{"compound": "indium(III) bromide (InBr3)", "space_group": "C2/m", "system": "ultrathin sheet, 1-layer-thick film", "method": "PBEsol+D3", "ionization potential [eV]": 7.28}
{"compound": "TiSi2O6", "space_group": "C2", "system": "P on the O site (site 3 of 3), on 1 of 24 sublattice sites", "method": "DFT (PBE)", "substitution energy [eV]": 5.99}
{"compound": "Ta3Si3C5", "space_group": "Cm", "method": "DFT (PBEsol)", "formation energy [eV/atom]": 0.06}
{"compound": "In2TeSe", "space_group": "R3m", "method": "PBE+D4", "shear modulus (Hill average) [GPa]": 14.72, "Young's modulus (Hill average) [GPa]": 37.20, "elastic constant C11 [GPa]": 57.03, "elastic constant C12 [GPa]": 17.64, "elastic constant C13 [GPa]": 14.38, "elastic constant C33 [GPa]": 36.10}
{"compound": "cadmium chloride (CdCl2)", "space_group": "P-4m2", "system": "ultrathin sheet, 5-layer", "method": "PBE+D3(BJ)", "remark": "doubtful: the cell may not be fully relaxed", "cleavage energy [J/m2]": 0.19}
{"compound": "Ga5P2As3", "space_group": "R3m", "system": "(11-20) surface, 3.9 Å film", "method": "DFT (PBEsol)", "surface energy [J/m2]": 0.60}
{"compound": "Ni3Sn", "space_group": "P63/mmc", "method": "DFT (PBE)", "volume [Å³/atom]": 13.2, "lab value": "volume 12.89 Å³/atom (diffraction)"}
{"compound": "A15 Nb3Pt", "system": "Ti on the Nb site, on 1 of 24 sublattice sites", "method": "PET-OMat-S (machine-learned potential)", "substitution energy [eV]": -0.28}
{"compound": "ordered Na0.5Li0.5S(010) surface", "space_group": "C2/m", "system": "6.9-Å-thick slab", "method": "PET-OMat-S (machine-learned potential)", "surface energy [J/m2]": 0.40}
{"compound": "orthorhombic BaBr2", "space_group": "Pnma", "system": "neutral Ba vacancy, 24-atom cell, Br-rich", "method": "PET-OMat-S (machine-learned potential)", "formation energy [eV]": 0.41}
{"compound": "Lu2TaNbO8", "space_group": "Immm", "method": "MACE-MPA-0 (machine-learned potential)", "elastic Debye temperature [K]": 452.6}
{"compound": "Cu2Al3", "space_group": "I4/mmm", "system": "Cd on the Al site (next to 8 Al and 4 Cu), on 1 of 15 sublattice sites", "method": "DFT-LDA", "density of states within about 0.4 eV of the Fermi level [states/eV per atom]": 0.337}